{"formula": "Li₂GeN₂", "sg": "I4/mmm", "xc": "PET-MAD-S 1.6 (machine-learned potential)", "GH [GPa]": 16.50, "Young's modulus (Voigt–Reuss–Hill average) [GPa]": 44.17, "second-order elastic constant C11 [GPa]": 67.89, "second-order elastic constant C12 [GPa]": 13.77, "second-order elastic constant C13 [GPa]": 33.37, "second-order elastic constant C33 [GPa]": 157.8}
{"formula": "wurtzite indium mononitride", "case": "under 6 GPa pressure", "xc": "PET-OMAD-S (machine-learned potential)", "GH [GPa]": 47.36, "Young's modulus (Voigt–Reuss–Hill average) [GPa]": 129.4, "second-order elastic constant C11 [GPa]": 232.1, "second-order elastic constant C12 [GPa]": 140.5, "second-order elastic constant C13 [GPa]": 115.9, "second-order elastic constant C33 [GPa]": 236.1, "lab value": "InN (P63mc): C11 225 GPa (film, grazing-incidence inelastic x-ray scattering), C13 108 GPa (film, grazing-incidence inelastic x-ray scattering), C33 265 GPa (film, grazing-incidence inelastic x-ray scattering); InN (wurtzite, P63mc) at ambient pressure: C12 104 GPa (300 K)"}
{"formula": "aluminium nitride", "sg": "F-43m", "xc": "LDA", "GH [GPa]": 123.8, "Young's modulus (Voigt–Reuss–Hill average) [GPa]": 310.6, "second-order elastic constant C11 [GPa]": 300.4, "second-order elastic constant C12 [GPa]": 166.6, "second-order elastic constant C44 [GPa]": 186.7, "lab value": "AlN (P63mc): shear modulus 130 GPa, Young's modulus 320 GPa (295 K, ultrasonic pulse-echo overlap)"}
{"formula": "rock-salt thallium monochloride", "xc": "PBEsol", "GH [GPa]": 7.62, "Young's modulus (Voigt–Reuss–Hill average) [GPa]": 20.64, "second-order elastic constant C11 [GPa]": 52.04, "second-order elastic constant C12 [GPa]": 9.56, "second-order elastic constant C44 [GPa]": 3.19, "lab value": "TlCl (Pm-3m): shear modulus 9 GPa, Young's modulus 25 GPa"}
{"formula": "cristobalite-type boron arsenate", "xc": "PBEsol", "GH [GPa]": 40.98, "Young's modulus (Voigt–Reuss–Hill average) [GPa]": 97.43, "second-order elastic constant C11 [GPa]": 113.3, "second-order elastic constant C12 [GPa]": -11.91, "second-order elastic constant C13 [GPa]": 44.62}
{"formula": "PtAl₃", "sg": "Pm-3n", "xc": "PET-OMAD-S (machine-learned potential)", "GH [GPa]": 54.38, "Young's modulus (Voigt–Reuss–Hill average) [GPa]": 142.5, "second-order elastic constant C11 [GPa]": 196.8, "second-order elastic constant C12 [GPa]": 89.51, "second-order elastic constant C44 [GPa]": 54.88, "Voigt-Reuss-Hill Poisson ratio ν_VRH": 0.310}
{"formula": "antiperovskite Lu3InN", "sg": "Pm-3m", "xc": "PET-OMAD-S (machine-learned potential)", "GH [GPa]": 64.65, "Young's modulus (Voigt–Reuss–Hill average) [GPa]": 158.6, "second-order elastic constant C11 [GPa]": 187.5, "second-order elastic constant C12 [GPa]": 51.08, "second-order elastic constant C44 [GPa]": 62.36, "Voigt-Reuss-Hill Poisson ratio ν_VRH": 0.226}
{"formula": "Li4I3Br", "sg": "Pm-3m", "xc": "PET-OMAD-S (machine-learned potential)", "GH [GPa]": 15.48, "Young's modulus (Voigt–Reuss–Hill average) [GPa]": 37.89, "ω_max(Γ) of the simulation cell [1/cm]": 220.4, "Voigt-Reuss-Hill Poisson ratio ν_VRH": 0.224, "aggregate compressional wave velocity VP [km s⁻¹]": 3.232, "isotropic aggregate VS [km s⁻¹]": 1.928}
{"formula": "antiperovskite Ca₃NSb", "xc": "PBEsol", "GH [GPa]": 53.55, "Young's modulus (Voigt–Reuss–Hill average) [GPa]": 125.0, "second-order elastic constant C11 [GPa]": 135.7, "second-order elastic constant C12 [GPa]": 26.22, "second-order elastic constant C44 [GPa]": 52.78}
{"formula": "rock-salt caesium chloride", "sg": "Fm-3m", "xc": "PBEsol", "GH [GPa]": 6.78, "Young's modulus (Voigt–Reuss–Hill average) [GPa]": 17.68, "second-order elastic constant C11 [GPa]": 34.84, "second-order elastic constant C12 [GPa]": 5.11, "second-order elastic constant C44 [GPa]": 3.76, "ω_max(Γ) of the simulation cell [1/cm]": 109.0, "lab value": "CsCl (Pm-3m): shear modulus 10.1 GPa (298 K, Hill average of single-crystal elastic constants, ultrasonic); CsCl (cubic, Pm-3m): Young's modulus 25 GPa (293 K, polycrystal average from single-crystal data)"}
{"formula": "indium monochloride", "sg": "Cmcm", "xc": "PET-OMAD-S (machine-learned potential)", "GH [GPa]": 7.90, "Young's modulus (Voigt–Reuss–Hill average) [GPa]": 21.12, "Voigt-Reuss-Hill Poisson ratio ν_VRH": 0.337, "aggregate compressional wave velocity VP [km s⁻¹]": 2.670, "isotropic aggregate VS [km s⁻¹]": 1.324, "elastic Debye temperature θD [K]": 146.2}
{"formula": "Li₄Cl₃F", "sg": "Pm-3m", "xc": "PBEsol", "GH [GPa]": 26.20, "Young's modulus (Voigt–Reuss–Hill average) [GPa]": 64.25, "ω_max(Γ) of the simulation cell [1/cm]": 338.9, "Voigt-Reuss-Hill Poisson ratio ν_VRH": 0.226, "aggregate compressional wave velocity VP [km s⁻¹]": 5.821, "isotropic aggregate VS [km s⁻¹]": 3.462}